## NbO2 (Pa-3), on the lattice of RuO2
LDA results
computed band gap: 0.00 eV
measured: unstrained NbO2 (I41/a): band gap = 0.88 eV

## ZrNbO4 (Pmmn)
revTPSS results
computed band gap: 0.00 eV

## Ca3In2As4 (Pnnm), (010)-plane biaxial strain: +3%, cell clamped out of plane
HSEsol results
computed band gap: 0.59 eV

## Ga5AlP6 (P3m1)
HSE06@PBE results
computed band gap: 2.25 eV

## BAlAsSb (Pmm2), uniaxial strain ∥ [010]: +1.5%, transverse dimensions constant
PBEsol results
computed band gap: 0.00 eV

## L10 PdFe, (001)-layered antiferromagnetic order
PBE results
computed band gap: 0.00 eV

## HfSi3O8 (P2/m)
PBEsol results
computed band gap: 1.76 eV

## ordered Mg0.5Zn0.5O (P4/mmm), uniaxial strain ∥ [110]: +3%, transverse dimensions constant
HSE06@PBE results
computed band gap: 3.23 eV
measured: Mg0.5Zn0.5O (alloy, P63mc): band gap = 4.5 eV (film)

## Pd3AlPb2Br2 (Imm2)
r²SCAN results
computed band gap: 0.00 eV

## KLaTi2O6 (I-42m)
SCAN results
computed band gap: 2.35 eV

## TiO2 (P42/nmc)
GW (G₀W₀@LDA) results
computed band gap: 3.88 eV
measured: TiO2 (anatase, I41/amd): band gap = 3.2 eV (bulk value)

## MgAg2In (Fm-3m), -4.5% uniaxial strain along [111]
r²SCAN results
computed band gap: 0.00 eV